Computed values

At the r²SCAN level, Si2Se3O in C2, no. 5 shows an a of 9.996 Å, a cell length b of 6.016 Å, a unit-cell parameter c of 5.461 Å, a theoretical density of 3.589 g/cc, an average nearest-neighbor distance of 1.958 Å and an average distance between Se and its 2 nearest neighbours of 2.279 Å. According to r²SCAN, tetragonal barium molybdate(VI) has an a of 5.616 Å, a unit-cell parameter c of 12.76 Å, a theoretical density of 4.908 g/cc, an average nearest-neighbor distance of 1.935 Å, a minimum first-shell coordination distance d_min of Mo of 1.772 Å and a maximum distance from Mo to its first-shell neighbors of 1.772 Å. As measured, it has a = 5.56 Å (powder XRD) and a density of 4.975 g/cm³ (298 K). At the r²SCAN level, Cd2Zn4SOTe4 in C2, no. 5 shows an a of 5.941 Å, a cell length b of 17.30 Å, a unit-cell parameter c of 5.936 Å, a theoretical density of 5.688 g/cc, an average nearest-neighbor distance of 2.407 Å and a β (conventional cell) of 91.14 degrees. According to r²SCAN, Al4Se3S2 in C2/m, no. 12 has an a of 12.44 Å, a cell length b of 3.663 Å, a unit-cell parameter c of 9.118 Å, a theoretical density of 3.840 g/cc, an average nearest-neighbor distance of 2.494 Å and a β (conventional cell) of 121.6 degrees. According to r²SCAN, KTlTeSe4 in Cm, no. 8 has an a of 10.67 Å, a cell length b of 8.526 Å, a unit-cell parameter c of 5.204 Å, a theoretical density of 5.339 g/cc, an average nearest-neighbor distance of 2.721 Å and a β (conventional cell) of 115.5 degrees. According to r²SCAN, Ca2MgPAs in Cmc2_1, no. 36 ((010) in-plane biaxial strain of +1.6%) has an a of 4.286 Å, a cell length b of 15.77 Å, a unit-cell parameter c of 7.402 Å, a theoretical density of 2.792 g/cc, an average nearest-neighbor distance of 2.720 Å and a minimum first-shell coordination distance d_min of Mg of 2.543 Å. According to HSE, RaSrSe2 in R-3m, no. 166 has an a of 4.624 Å, a unit-cell parameter c of 22.77 Å, a theoretical density of 5.571 g/cc and an average nearest-neighbor distance of 3.234 Å. According to r²SCAN, CuPSe in Pmn2_1, no. 31 has an a of 3.598 Å, a cell length b of 5.036 Å, a unit-cell parameter c of 5.858 Å, a theoretical density of 5.429 g/cc and an average nearest-neighbor distance of 2.256 Å.